DFT results

formula, space group, measured, functional, remark, formation energy [eV/atom]
O₆PbSrZr₂, No. 38, -, DFT-PBE, -, -2.89
Cl₅K₃Zn, No. 140, -, DFT-PBE, doubtful: it includes the strain energy of another functional's geometry, -1.74
δ-Al₃Pd₂, No. 164, -, SevenNet-l3i5 (machine-learned potential), -, -0.78
L11 CoPt, -, CoPt (P4/mmm): formation enthalpy -26.8 kJ/mol (ordered), DFT-PBEsol, -, -0.02
Ba₃HfO₉Sn₂, No. 123, -, DFT-PBE, -, -2.61
NbO₆RuTa, No. 12, -, DFT (LDA), doubtful: it includes the strain energy of another functional's geometry, -2.50
A15 IrTi₃, -, -, DFT-PBEsol, doubtful: it includes the strain energy of another functional's geometry, -0.58
AlO₃Y, No. 160, "AlO3Y (perovskite, Pnma): formation enthalpy -1813.4 kJ/mol, or -3.7589 eV/atom (298 K)", DFT-PBE, -, -3.18
AuBe, No. 221, -, DFT-PBEsol, -, -0.18
wurtzite GaSb, -, GaSb (F-43m): formation enthalpy -41.9 kJ/mol, DFT-PBEsol, -, -0.11
Al₁₀AsP₈Sb, No. 6, -, DFT-r2SCAN, doubtful: it includes the strain energy of another functional's geometry, -0.66
Al₅N₇Y₂, No. 166, -, DFT (LDA), -, -1.58
Co₂Fe₃Mn, No. 65, -, revPBE, doubtful: it includes the strain energy of another functional's geometry, 0.00
Hf₂S₃Se, No. 156, -, r²SCAN+rVV10, doubtful: it includes the strain energy of another functional's geometry, -1.56
MnFe2Pd3, P2/m, -, DFT-r2SCAN, doubtful: it includes the strain energy of another functional's geometry, -0.22
Se₄TiZr, No. 74, -, PET-MAD-S 1.6 (machine-learned potential), -, -1.41
OPb₆S₅, No. 12, -, DFT (LDA), -, -0.80
AgBeN, No. 14, -, DFT-PBEsol, -, -0.20
O₄TaV, No. 36, -, DFT-PBE, doubtful: it includes the strain energy of another functional's geometry, -2.38
NaAgS, I4/mmm, -, DFT-PBE, -, -0.63
Ge₂O₆SnTi, No. 160, -, DFT-PBEsol, -, -1.84
As₄Ga₃In₂P, No. 160, -, DFT (LDA), -, -0.27
BaPb, No. 63, formation enthalpy -150 kJ/mol, DFT-PBEsol, -, -0.62
Al₆Ni₂PtRh₃, No. 99, -, PET-OMat-S (machine-learned potential), -, -0.90